First-principles data

tetragonal MgPd$_5$Si in P4/mmm, #123 | DFT (r2SCAN) | electrons per atom (filled shells, Pd 4d) 9.4 | band centre from the Fermi level (filled shells, Pd 4d) -2.73 eV | electrons per atom (filled shells, Si 3p) 2.6 | band centre from the Fermi level (filled shells, Si 3p) -4.16 eV
orthorhombic W$_3$Mo$_5$ in Cmmm, #65 | DFT (r2SCAN) (remark: metallic, and in good metals electrons carry most of the heat) | electronic thermal conductivity by Wiedemann Franz at 300 K 120 W/(m K) | bulk over shear modulus 2.07 | longitudinal sound speed 5.93 km/s | transverse sound speed 3.22 km/s | mean sound speed 3.59 km/s | Debye temperature 426 K | minimum lattice thermal conductivity 1.1 W/(m K)
trigonal Ba$_5$Ga$_6$H$_2$ in P$\bar{3}$c1, #165 | DFT (r2SCAN) | distance to the next valence band 0.21 eV
ThNbN3 in Cmcm | DFT (r2SCAN) | mean Bader basin volume (Th) 18.0 Å³ | mean Bader basin volume (Nb) 12.1 Å³ | mean Bader basin volume (N) 14.9 Å³
tetragonal USbTe in P4/nmm, #129 | r²SCAN+rVV10 | sizes of spin moments (with spin-orbit coupling, U) 2.44 μB | net spin moment (with spin-orbit coupling) 2.58 μB per formula unit
orthorhombic YSc$_3$Rh in Pmmn, #59 | DFT (r2SCAN) | formation energy -0.35 eV/atom
triclinic Ag$_4$GeO$_4$ in P$\bar{1}$, #2 | DFT (r2SCAN) | r2SCAN gap without the coupling 0.16 eV
tetragonal Bi$_2$CmO$_4$Cl in P4/mmm, #123 | DFT (r2SCAN) | electron mass (in the ab plane) 0.25 m_e | electron mass (along c) 0.51 m_e
orthorhombic La$_3$Rh$_2$Ge$_7$ in Cmmm, #65 | DFT (r2SCAN) | volume 21.1 Å³/atom
Na3In3TcO8 in R-3m | hybrid DFT (HSE06) | theoretical least direct gap 2.93 eV
monoclinic Zn$_2$CrF$_6$ in P2$_1$/c, #14 | r²SCAN+U | hole mass (at 26° from [101]) 12 m_e
cubic Cs$_2$HgCoCl$_6$ in Fm$\bar{3}$m, #225 | r²SCAN+U+rVV10 | distance to the next valence band of its spin 0.44 eV
tetragonal Y$_2$Ni$_4$InGe$_3$ in P$\bar{4}$m2, #115 | DFT (r2SCAN) | mean Bader charge (Y) 1.75 e | mean Bader charge (Ni) -0.55 e | mean Bader charge (In) 0.13 e | mean Bader charge (Ge) -0.48 e
tetragonal ZnPt5Mg2B2 in P4/mbm, No. 127 | DFT (r2SCAN) | resistivity times mean free path along worst axis 23.6 ×10⁻¹⁶ Ω m²
trigonal KTlNiCl$_6$ in P$\bar{3}$1c, #163 | r²SCAN+U+rVV10 | magnetic moment 0.22 μB/atom
monoclinic Ba$_2$UNpS$_6$ in P2$_1$/c, #14 | r²SCAN+rVV10 | magnetisation 0.21 T
HfTi3Cu2 in P4mm | DFT (r2SCAN) | nearest neighbours (Ti–Cu) 2.65 Å | nearest neighbours (Hf–Cu) 2.86 Å
orthorhombic Cd$_4$Te$_3$S in Pmn2$_1$, #31 | r²SCAN+rVV10 | hole mass (along a) 0.46 m_e | hole mass (along b) 1.2 m_e | hole mass (along c) 1.5 m_e
monoclinic CuTb2B8O16 in P21/c, No. 14 | r²SCAN+U | volume 9.8 Å³/atom [measured: volume 9.87 Å³/atom (diffraction)]
monoclinic Mg$_8$RuZn$_2$ in C2/m, #12 | DFT (r2SCAN) | absorption of a small sphere in water (400 to 700 nm) 12 μm²/μm³ | absorption of a small sphere in water (700 to 1350 nm) 3.8 μm²/μm³
orthorhombic Ca$_3$TaN$_3$ in Cmcm, #63 | DFT (r2SCAN) | nearest neighbours (Ta–N) 1.94 Å | nearest neighbours (Ca–N) 2.43 Å
Y5Rh4Ir in P4/mmm | DFT (r2SCAN) | hydrostatic bulk modulus 120 GPa
tetragonal Pt$_9$GaAl$_2$ in P4/mmm, #123 | DFT (r2SCAN) | electrons per atom (filled shells, Al 3p) 2.1 | band centre from the Fermi level (filled shells, Al 3p) -5.04 eV
orthorhombic V$_6$AlSb in Amm2, #38 | DFT (r2SCAN) | net spin moment (with spin-orbit coupling) 0.83 μB per formula unit